{"formula": "SrCaAuAs", "sg": "F-43m", "case": "at the lattice parameters of SrCaAuSb", "xc": "HSE06", "calculated minimum direct energy gap [eV]": 0.608}
{"formula": "Al2Te5", "sg": "Cmc2_1", "case": "-1% biaxial strain parallel to (001)", "xc": "mBEEF", "calculated minimum direct energy gap [eV]": 1.564}
{"formula": "ZrTiPt", "sg": "P4/nmm", "xc": "HSE06", "ΔHf [eV atom⁻¹]": -0.78}
{"formula": "LaAsO4", "sg": "I41/amd", "xc": "r²SCAN", "volume [Å³/atom]": 15.0}
{"formula": "orthorhombic SiS2", "experiment": "a = 5.564 Å (structure determination, on the paper's own axes), density = 2020 kg/m³ (298 K)", "xc": "HSE06+D3", "lattice parameter along the a axis [Å]": 5.566, "b-axis length [Å]": 10.17, "lattice parameter c [Å]": 5.534, "volumetric mass density [g/cm3]": 1.954, "average nearest-neighbor distance [Å]": 2.126, "distance from sulfur to the closest atom in its first coordination shell [Å]": 2.126}
{"formula": "Al3P2Sb", "sg": "I-4m2", "case": "+2% biaxial strain in the (001) plane, other dimensions held", "xc": "PET-OMat-S (machine-learned potential)", "strain energy Es [meV per atom]": 8.741, "⟨σ∥⟩ (tension positive) [GPa]": 2.822}
{"formula": "InNbO4", "sg": "Cmcm", "experiment": "InNbO4 (P2/c): volume = 11.96 Å³/atom (diffraction)", "xc": "HSE06", "volume [Å³/atom]": 14.9}
{"formula": "ordered In0.6Al0.4P0.4As0.6", "sg": "R3m", "case": "+0.5% biaxial strain parallel to (0001)", "xc": "PET-OMat-S+D3(BJ) (machine-learned potential)", "remark": "without LO-TO splitting", "highest Γ-point phonon frequency [1/cm]": 435}
{"formula": "ordered BaZr0.5Ti0.5O3", "sg": "Fm-3m", "case": "+1.5% [111] uniaxial strain, lateral dimensions fixed", "xc": "r²SCAN", "strain energy Es [meV per atom]": 2.963, "uniaxial stress (tension positive) [GPa]": 4.546}
{"formula": "ordered Cd0.125Hg0.5Zn0.375S", "sg": "R3m", "xc": "PET-OMat-S (machine-learned potential)", "G_VRH [GPa]": 20.71, "E_Hill [GPa]": 55.20, "stiffness matrix element C11 [GPa]": 83.34, "stiffness matrix element C12 [GPa]": 37.55, "stiffness matrix element C13 [GPa]": 37.90, "stiffness matrix element C33 [GPa]": 104.1}
{"formula": "Au3NbSeS2Te", "sg": "Cm", "xc": "revTPSS", "harmonic average of the effective mass of holes over crystal directions [mₑ]": 0.440}
{"formula": "ordered MgPbS1.5Se0.5", "sg": "R3m", "xc": "r²SCAN+rVV10", "volume [Å³/atom]": 28.5}